- Cs2TiBrI5 (I4mm): PET-OMAD-S (machine-learned potential) formation enthalpy -1.36 eV atom⁻¹
- TlInSeTe (Ima2): PBEsol formation enthalpy -0.39 eV atom⁻¹
- IrRhCo2 (R-3m): LDA (remark: doubtful: it includes the strain energy of another functional's geometry) formation enthalpy 0.13 eV atom⁻¹
- BaV2O4 (Pca21): PBE+U formation enthalpy -2.55 eV atom⁻¹
- Pb3Zr2O7 (I4/mmm): PBE (remark: doubtful: it includes the strain energy of another functional's geometry) formation enthalpy -2.19 eV atom⁻¹
- Zr2N2O (I4/mmm): r2SCAN formation enthalpy -2.41 eV atom⁻¹
- GaAl7N8 (P3m1): LAK (remark: doubtful: it includes the strain energy of another functional's geometry) formation enthalpy -1.49 eV atom⁻¹
- NaBaCeAsO6 (F-43m): SCAN (remark: doubtful: it includes the strain energy of another functional's geometry) formation enthalpy -2.60 eV atom⁻¹
- RbSbO2 (C2/c): PBEsol formation enthalpy -1.58 eV atom⁻¹
- NaNO2 (Imm2): MACE-MPA-0 (machine-learned potential) formation enthalpy -1.03 eV atom⁻¹ [experiment: formation enthalpy -358.65 kJ/mol (298 K)]
- ilmenite-type LiNbO3 (R-3): PBE (remark: doubtful: it includes the strain energy of another functional's geometry) formation enthalpy -2.57 eV atom⁻¹ [experiment: LiNbO3 (rhombohedral, R3c): formation enthalpy -1342 kJ/mol, or -2.782 eV/atom (powder, 298 K, oxide melt solution calorimetry with thermochemical cycle)]
- Pb5Si3C4 (Pm): PBE+rVV10L (remark: doubtful: it includes the strain energy of another functional's geometry) formation enthalpy 0.86 eV atom⁻¹
- BaSrTe2O6 (Pm): PBE (remark: doubtful: it includes the strain energy of another functional's geometry) formation enthalpy -1.70 eV atom⁻¹
- Ge2Bi2SeTe4 (Cm): MACE-MPA-0 (machine-learned potential) formation enthalpy -0.17 eV atom⁻¹
- SnSi3O8 (R3m): LDA formation enthalpy -2.64 eV atom⁻¹
- CdCrTe2 (Cm): PBE (remark: not the ground state) formation enthalpy -0.25 eV atom⁻¹
- HgZnO2 (Cmmm): r2SCAN formation enthalpy -0.91 eV atom⁻¹
- W3ReO12 (Pmm2): r2SCAN formation enthalpy -2.15 eV atom⁻¹
- Ge2ZrTiO6 (P4mm): PBE (remark: doubtful: it includes the strain energy of another functional's geometry) formation enthalpy -2.17 eV atom⁻¹
- Sn2Pb3Si3 (Pm): r2SCAN+rVV10 (remark: doubtful: it includes the strain energy of another functional's geometry) formation enthalpy 0.33 eV atom⁻¹
- Hf2Zr3TiN6 (P3m1): PBEsol formation enthalpy -1.96 eV atom⁻¹
- Ni2CuSn (Amm2): PBE (remark: doubtful: it includes the strain energy of another functional's geometry) formation enthalpy -0.09 eV atom⁻¹
- InNi3 (I4/mmm): SevenNet-l3i5 (machine-learned potential) formation enthalpy -0.08 eV atom⁻¹ [experiment: InNi3 (P63/mmc): formation enthalpy -47.1 kJ/mol (at 298 K)]
- GeSi3C3Sn (Cm): PET-OMat-S (machine-learned potential) formation enthalpy 0.45 eV atom⁻¹